Computed values

- ordered Hf0.5Zr0.5GeO4 (space group Pmmm), on the lattice of HfZrTi2O8: r2SCAN+rVV10 calculated bandgap 1.49 eV
- ordered W0.5Mo0.5S2 (space group P-3m1): GFN1-xTB (tight binding) volume 17.3 Å³ per atom
- α-BiB3O6: DFT (PBEsol) (remark: doubtful) unit-cell parameter a 7.019 Å, lattice parameter b 5.211 Å [experiment: a = 7.116, b = 4.993, c = 6.508 Å (monoclinic, crystal structure from earlier work, on the paper's own axes)]
- MoHfCN (space group P3m1), +2.25% shear strain between [11-20] and [0001]: DFT (PBE) ⟨dNN⟩ 2.186 Å, minimum first-shell distance around N 2.189 Å, first-shell N bond distance (max.) 2.328 Å
- Cu4NBr (space group P-43m): SevenNet-l3i5 (machine-learned potential) (remark: without LO-TO splitting) highest optical phonon frequency at Γ 450 cm⁻¹
- B2 CdSc: DFT (PBEsol) (remark: doubtful) mean density of states in a window of roughly ±0.4 eV centred on EF 0.953 states/eV per atom
- ordered Sn0.75Ge0.75Si1.5N4 (space group P1): PET-OMat-S+D3(BJ) (machine-learned potential) volume 12.3 Å³ per atom
- GaFe2B2 (space group Cmmm): MACE-MPA-0 (machine-learned potential) min. optical phonon freq. at Γ (imag. as negative) 132.4 cm⁻¹
- Bi2CrKO7 (space group C2): DFT (PBEsol) volume 17.5 Å³ per atom
- Ti2SiGe (space group Pmmm), -0.5% biaxial strain in the (001) plane: DFT (PBE) volume 15.4 Å³ per atom
- Al2Ga3InP6 (space group P3m1): PBE+D3 conduction-band effective mass 0.39 m₀
- ordered ZnSe0.5Te0.5 (space group P3m1): rSCAN orientationally averaged effective hole mass (harmonic average) 0.276 m₀
- Tm2VIr5C2 (space group P4/mbm): DFT (PBE) volume 14.2 Å³ per atom
- ZnFeO2 (space group P-6m2): vdW-DF-cx (remark: not the ground state) volume 11.4 Å³ per atom
- CuPt-ordered In0.5Al0.5P, +2.25% uniaxial strain along [11-20]: GFN1-xTB (tight binding) volume 24.0 Å³ per atom
- Sn2CuAgNi4 (space group P4/mmm): SevenNet-l3i5 (machine-learned potential) (remark: doubtful: it relaxed to a cell whose proportions differ from the given one's by over 8%; without LO-TO splitting) highest optical phonon frequency at Γ 228 cm⁻¹